* FeNaO3 (space group R-3c): DFT (PBEsol) (remark: not the ground state; without LO-TO splitting) highest optical phonon frequency at Γ 723 cm⁻¹
* PtTiSSe3 (space group Pm): optB88-vdW (remark: without LO-TO splitting) highest optical phonon frequency at Γ 402 cm⁻¹
* Pd2Cl5F3 (space group Cm): CHGNet 0.3.0 (machine-learned potential) (remark: without LO-TO splitting) highest optical phonon frequency at Γ 509 cm⁻¹
* BiMgBaBr (space group R-3m): DFT (PBEsol) (remark: without LO-TO splitting) highest optical phonon frequency at Γ 233 cm⁻¹
* Cs2KCuF6 (space group Fm-3m), -2.4% biaxial strain in the (111) plane: DFT (PBEsol) (remark: without LO-TO splitting) highest optical phonon frequency at Γ 482 cm⁻¹
* gamma-Si3N4 (space group Fd-3m), +3% biaxial strain in the (111) plane, other dimensions held: DFT (PBEsol) (remark: without LO-TO splitting) highest optical phonon frequency at Γ 882 cm⁻¹; vs experiment: unstrained Si3N4 (beta, P63/m): highest zone-centre phonon = 1045 cm⁻¹ (ceramic, 300 K, micro-Raman)
* WBaS4 (space group I41/a): PBE0+SOC (remark: without LO-TO splitting) highest optical phonon frequency at Γ 497 cm⁻¹
* AlNbO4 (space group I-4m2): PET-OMat-S (machine-learned potential) (remark: without LO-TO splitting) highest optical phonon frequency at Γ 683 cm⁻¹
* Ta2Nb2CN (space group P3m1), +1% biaxial strain in the (0001) plane: DFT (PBEsol) (remark: without LO-TO splitting) highest optical phonon frequency at Γ 640 cm⁻¹
* Bi2GeO5 (space group Cmc21), (100)-plane biaxial strain: +0.75%: DFT (PBEsol) (remark: without LO-TO splitting) highest optical phonon frequency at Γ 800 cm⁻¹
* Sn2Ba (space group P-3m1): HSE12s (remark: without LO-TO splitting) highest optical phonon frequency at Γ 161 cm⁻¹
* Bi2Mg2Sr (space group I4/mmm), (001)-plane biaxial strain: -1%: PBEsol+D3 (remark: without LO-TO splitting) highest optical phonon frequency at Γ 269 cm⁻¹